## Mg2GaSn [I4/mmm]
r²SCAN results
ΔH_f: -0.09 eV/atom

## NaBaLaBr6 [P3, #143]
HSE results
bulk modulus B: 29 GPa

## Hf3S2Se3Te [P3m1, #156]
HSE06+D3(BJ) results
ΔH_f: -1.54 eV/atom

## CsZnSb [P6_3/mmc, #194]
HSE results
crystallographic density D_x: 4.784 g/cm^3
mean distance to the closest neighbouring atom: 3.113 Å
length of lattice vector a: 4.595 Å
unit cell dimension c: 12.15 Å
⟨d⟩ from the Cs site to its 12 NNs: 4.033 Å
observed: a = 4.559 Å (single crystal, 100 K, single-crystal X-ray diffraction)